{"formula": "Be4 Mn1 Ru1", "sg": "F4̄3m, No. 216", "xc": "r2SCAN meta-GGA", "maximum atomic magnetic moment μ_max [Bohr magnetons]": 3.14, "magnetic polarization J [T]": 0.63, "absolute value of the spin polarization at EF [%]": 72, "lowest energy among non-FM spin configurations, referenced to FM [meV per magnetic atom]": 124}
{"formula": "rhombohedral LaFeO3", "sg": "R-3c", "xc": "r2SCAN+U", "maximum atomic magnetic moment μ_max [Bohr magnetons]": 3.92, "magnetic polarization J [T]": 0.00, "lowest energy among non-FM spin configurations, referenced to FM [meV per magnetic atom]": -252, "measured": "LaFeO3 (orthoferrite (perovskite), Pnma): saturation magnetisation 0.00829 T (298 K, weak net moment of canted antiferromagnet); LaFeO3 (orthorhombic perovskite, Pnma): ordered moment 4.6 μB (for Fe)"}
{"formula": "Fe2 Ni3", "sg": "C2/m, No. 12", "xc": "r2SCAN meta-GGA", "maximum atomic magnetic moment μ_max [Bohr magnetons]": 3.03, "magnetic polarization J [T]": 1.67, "absolute value of the spin polarization at EF [%]": 59, "lowest energy among non-FM spin configurations, referenced to FM [meV per magnetic atom]": 88, "measured": "Fe0.4Ni0.6 (alloy, Fm-3m): saturation moment per atom 1.5 μB (magnetisation)"}
{"formula": "MoPt2-type VPt₂", "xc": "r2SCAN meta-GGA", "maximum atomic magnetic moment μ_max [Bohr magnetons]": 1.11, "magnetic polarization J [T]": 0.00, "absolute value of the spin polarization at EF [%]": 0.00, "lowest energy among non-FM spin configurations, referenced to FM [meV per magnetic atom]": -53}
{"formula": "La1 Sc1 Si1", "sg": "I4/mmm, No. 139", "xc": "r2SCAN meta-GGA", "maximum atomic magnetic moment μ_max [Bohr magnetons]": 0.25, "magnetic polarization J [T]": 0.15, "absolute value of the spin polarization at EF [%]": 61, "lowest energy among non-FM spin configurations, referenced to FM [meV per magnetic atom]": 7}
{"formula": "Ba2AlSi", "sg": "Amm2", "xc": "r2SCAN meta-GGA", "remark": "the magnetic order is undecided", "maximum atomic magnetic moment μ_max [Bohr magnetons]": 0.11, "magnetic polarization J [T]": 0.06, "absolute value of the spin polarization at EF [%]": 16}
{"formula": "As1 O48 Sr7 W16", "sg": "P1, No. 1", "xc": "r2SCAN+U", "maximum atomic magnetic moment μ_max [Bohr magnetons]": 0.46, "magnetic polarization J [T]": 0.19, "lowest energy among non-FM spin configurations, referenced to FM [meV per magnetic atom]": 5}
{"formula": "MnSn2I6", "sg": "P-31m", "xc": "optB88-vdW", "remark": "the magnetic order is undecided", "maximum atomic magnetic moment μ_max [Bohr magnetons]": 4.44, "magnetic polarization J [T]": 0.17, "lowest energy among non-FM spin configurations, referenced to FM [meV per magnetic atom]": -3}
{"formula": "rock-salt EuTe", "sg": "Fm-3m", "xc": "r2SCAN+rVV10", "maximum atomic magnetic moment μ_max [Bohr magnetons]": 6.89, "magnetic polarization J [T]": 1.18, "absolute value of the spin polarization at EF [%]": 99, "lowest energy among non-FM spin configurations, referenced to FM [meV per magnetic atom]": 11, "measured": "ordered moment 6.94 μB (NaCl type, for Eu, extrapolated to 0 K)"}
{"formula": "Mg2 Mo1 O4", "sg": "Pbca, No. 61", "xc": "r2SCAN+U", "remark": "the magnetic order is undecided", "maximum atomic magnetic moment μ_max [Bohr magnetons]": 1.13, "magnetic polarization J [T]": 0.30, "lowest energy among non-FM spin configurations, referenced to FM [meV per magnetic atom]": 1}
{"formula": "La3 Tl1", "sg": "Pm3̄m, No. 221", "xc": "r2SCAN meta-GGA", "remark": "the magnetic order is undecided", "maximum atomic magnetic moment μ_max [Bohr magnetons]": 0.23, "magnetic polarization J [T]": 0.09, "absolute value of the spin polarization at EF [%]": 17, "lowest energy among non-FM spin configurations, referenced to FM [meV per magnetic atom]": 3.4}
{"formula": "Mn1 O4 Ti2", "sg": "Pnnm, No. 58", "xc": "r2SCAN meta-GGA", "maximum atomic magnetic moment μ_max [Bohr magnetons]": 3.90, "magnetic polarization J [T]": 0.45, "lowest energy among non-FM spin configurations, referenced to FM [meV per magnetic atom]": 5}
{"formula": "Co1 Mn4 O24 Sb4 Sr7", "sg": "P1, No. 1", "xc": "HSE06 hybrid DFT", "maximum atomic magnetic moment μ_max [Bohr magnetons]": 3.28, "magnetic polarization J [T]": 0.31, "lowest energy among non-FM spin configurations, referenced to FM [meV per magnetic atom]": -1}
{"formula": "Be7 Pt1 S16 Zn8", "sg": "P1, No. 1", "xc": "r2SCAN meta-GGA", "remark": "the magnetic order is undecided", "maximum atomic magnetic moment μ_max [Bohr magnetons]": 0.81, "magnetic polarization J [T]": 0.04, "lowest energy among non-FM spin configurations, referenced to FM [meV per magnetic atom]": -1}
{"formula": "Co5 Fe1", "sg": "Cmmm, No. 65", "xc": "r2SCAN meta-GGA", "maximum atomic magnetic moment μ_max [Bohr magnetons]": 2.99, "magnetic polarization J [T]": 2.17, "absolute value of the spin polarization at EF [%]": 65, "lowest energy among non-FM spin configurations, referenced to FM [meV per magnetic atom]": 100}
{"formula": "Co4 Fe1 Ga3", "sg": "P4/mmm, No. 123", "xc": "r2SCAN meta-GGA", "maximum atomic magnetic moment μ_max [Bohr magnetons]": 3.09, "magnetic polarization J [T]": 0.00, "absolute value of the spin polarization at EF [%]": 0.00, "lowest energy among non-FM spin configurations, referenced to FM [meV per magnetic atom]": -15}
{"formula": "Ce5 Si3", "sg": "P6₃/mcm, No. 193", "xc": "r2SCAN meta-GGA", "maximum atomic magnetic moment μ_max [Bohr magnetons]": 1.26, "magnetic polarization J [T]": 0.42, "absolute value of the spin polarization at EF [%]": 80}
{"formula": "La3AlGe3", "sg": "Imm2", "xc": "r2SCAN+rVV10", "remark": "the magnetic order is undecided", "maximum atomic magnetic moment μ_max [Bohr magnetons]": 0.16, "magnetic polarization J [T]": 0.06, "absolute value of the spin polarization at EF [%]": 4, "lowest energy among non-FM spin configurations, referenced to FM [meV per magnetic atom]": 2}
{"formula": "K₂Mn₂C₁₂O₁₂·2H₂O", "sg": "P2₁/c, No. 14", "xc": "r2SCAN meta-GGA", "maximum atomic magnetic moment μ_max [Bohr magnetons]": 4.16, "magnetic polarization J [T]": 0.00, "lowest energy among non-FM spin configurations, referenced to FM [meV per magnetic atom]": -4}
{"formula": "MnGe2Se4", "sg": "R-3m", "xc": "r2SCAN meta-GGA", "maximum atomic magnetic moment μ_max [Bohr magnetons]": 3.85, "magnetic polarization J [T]": 0.00, "absolute value of the spin polarization at EF [%]": 0.00, "lowest energy among non-FM spin configurations, referenced to FM [meV per magnetic atom]": -35}
{"formula": "Gd1 In1 Pt4", "sg": "F4̄3m, No. 216", "xc": "r2SCAN meta-GGA", "remark": "the magnetic order is undecided", "maximum atomic magnetic moment μ_max [Bohr magnetons]": 7.04, "magnetic polarization J [T]": 0.75, "absolute value of the spin polarization at EF [%]": 7, "lowest energy among non-FM spin configurations, referenced to FM [meV per magnetic atom]": 0.0}
{"formula": "Ge3 Pu1", "sg": "Pm3̄m, No. 221", "xc": "r2SCAN meta-GGA", "maximum atomic magnetic moment μ_max [Bohr magnetons]": 4.85, "magnetic polarization J [T]": 0.00, "absolute value of the spin polarization at EF [%]": 0.00, "lowest energy among non-FM spin configurations, referenced to FM [meV per magnetic atom]": -119}
{"formula": "B6 Co12 Pr1", "sg": "R3̄m, No. 166", "xc": "r2SCAN meta-GGA", "remark": "4f moments left out", "maximum atomic magnetic moment μ_max [Bohr magnetons]": 1.35, "magnetic polarization J [T]": 0.59, "absolute value of the spin polarization at EF [%]": 27, "lowest energy among non-FM spin configurations, referenced to FM [meV per magnetic atom]": 22, "measured": "saturation moment per atom 0.295 μB (SrNi12B6 type, 77 K)"}
{"formula": "Co8 Rh15 S32 W1", "sg": "R3̄m, No. 166", "xc": "r2SCAN meta-GGA", "remark": "the magnetic order is undecided", "maximum atomic magnetic moment μ_max [Bohr magnetons]": 2.13, "magnetic polarization J [T]": 0.04}
{"formula": "B4 Cr1 Gd1", "sg": "Pbam, No. 55", "xc": "r2SCAN meta-GGA", "remark": "the magnetic order is undecided", "maximum atomic magnetic moment μ_max [Bohr magnetons]": 6.95, "magnetic polarization J [T]": 0.00, "absolute value of the spin polarization at EF [%]": 0.00, "lowest energy among non-FM spin configurations, referenced to FM [meV per magnetic atom]": -126}
{"formula": "Lu2FeAl3", "sg": "R-3m", "xc": "r2SCAN meta-GGA", "maximum atomic magnetic moment μ_max [Bohr magnetons]": 2.72, "magnetic polarization J [T]": 0.27, "absolute value of the spin polarization at EF [%]": 18, "lowest energy among non-FM spin configurations, referenced to FM [meV per magnetic atom]": 7}
{"formula": "Co1 Fe6 In1", "sg": "P4/mmm, No. 123", "xc": "r2SCAN meta-GGA", "maximum atomic magnetic moment μ_max [Bohr magnetons]": 2.88, "magnetic polarization J [T]": 2.05, "absolute value of the spin polarization at EF [%]": 11, "lowest energy among non-FM spin configurations, referenced to FM [meV per magnetic atom]": 96}
{"formula": "perovskite ErNiO₃", "sg": "Pnma, No. 62", "xc": "r2SCAN meta-GGA", "remark": "4f moments left out", "maximum atomic magnetic moment μ_max [Bohr magnetons]": 1.32, "magnetic polarization J [T]": 0.23, "lowest energy among non-FM spin configurations, referenced to FM [meV per magnetic atom]": 12}
{"formula": "Fe3 Mn1 Ni6", "sg": "P2₁/m, No. 11", "xc": "r2SCAN meta-GGA", "maximum atomic magnetic moment μ_max [Bohr magnetons]": 3.54, "magnetic polarization J [T]": 1.72, "absolute value of the spin polarization at EF [%]": 47, "lowest energy among non-FM spin configurations, referenced to FM [meV per magnetic atom]": 30}
{"formula": "B4 Ce2 Ni3 Ru3", "sg": "P6/mmm, No. 191", "xc": "r2SCAN meta-GGA", "maximum atomic magnetic moment μ_max [Bohr magnetons]": 0.70, "magnetic polarization J [T]": 0.14, "absolute value of the spin polarization at EF [%]": 35, "lowest energy among non-FM spin configurations, referenced to FM [meV per magnetic atom]": 8}
{"formula": "Co3 Na1 O6", "sg": "C2/m, No. 12", "xc": "r2SCAN meta-GGA", "maximum atomic magnetic moment μ_max [Bohr magnetons]": 0.90, "magnetic polarization J [T]": 0.00, "lowest energy among non-FM spin configurations, referenced to FM [meV per magnetic atom]": -15}
{"formula": "B4 Mn1", "sg": "Pnnm, No. 58", "xc": "r2SCAN meta-GGA", "maximum atomic magnetic moment μ_max [Bohr magnetons]": 0.73}